Calculated properties

SiO2 (I4/mmm), at 9 GPa | SevenNet-0 (machine-learned potential) | volume per atom: 16.7 A^3/atom [experiment: SiO2 (P3121) at ambient pressure: volume = 12.62 Å³/atom (diffraction)]
Ge2N2O (Cmc21), -3.6% biaxial strain in the (100) plane | GGA-PBEsol | d_max from O to its first coordination shell: 1.781 Å | lattice strain Δd/d_0 of the (100) planes: 1.504 %
KCl (Fm-3m), same cell size and shape as RbCl | r2SCAN+D4 (remark: without LO-TO splitting) | highest phonon wavenumber at q = 0 (without LO–TO splitting): 99 cm^-1 [experiment: unstrained KCl (NaCl structure, Fm-3m): zone-centre TO phonon = 143 cm⁻¹ (298 K, IR reflectivity analysis)]
CrFeCN (P3m1), -2.4% (0001) biaxial strain, out-of-plane dimension fixed | DFT-LDA | N(E) within ~0.2 eV of E_F: 0.633 states/eV per atom | average Fermi velocity: 2.448 10⁵ m/s | spin polarization P close to the Fermi level: -23.21 % | highest spin magnetic moment among all atomic sites: 1.282 μ_B
Ti6BiSb (P-6m2) | SevenNet-l3i5 (machine-learned potential) | formation energy from the elements: -0.26 eV per atom
LiAlI4, 2D sheet | r2SCAN+rVV10 | E_vac − E_VBM: 6.29 eV
orthorhombic YCoO3 | r²SCAN | computed electronic band gap: 1.01 eV
GeSn2 (I-4m2) | GGA-PBE | volume per atom: 32.3 A^3/atom
ZrSi3O8 (P3), at 1.5 GPa | DFT-LDA | computed electronic band gap: 5.05 eV
chalcopyrite CuInSe2 (I-42d), biaxially strained by +0.75% in the (001) plane | GGA-PBEsol | lattice strain Δd/d_0 of the (001) planes: -1.015 %
InSe, 2D sheet | PBE0@PBE | electron affinity χ: 3.01 eV
ZnPbSTe (R3m) | DFT-LDA (remark: doubtful: it relaxed to a cell whose proportions differ from the given one's by over 8%) | compression modulus: 66 GPa
Zn2Cd2SeTe3 (R3m) | rev-vdW-DF2 | conduction-band effective mass: 0.05 m_e
Ba2ZnS3 (Pnma), -1.5% biaxial strain in the (001) plane | GGA-PBE | volume per atom: 27.0 A^3/atom [experiment: unstrained Ba2ZnS3 (Pnma): volume = 26.74 Å³/atom (diffraction)]
SrNiOTe (Cmcm), at 2 gigapascals | GGA-PBE | computed electronic band gap: 0.00 eV
Pb2SnTiO6 (Pmm2) | GGA-PBEsol | computed electronic band gap: 2.15 eV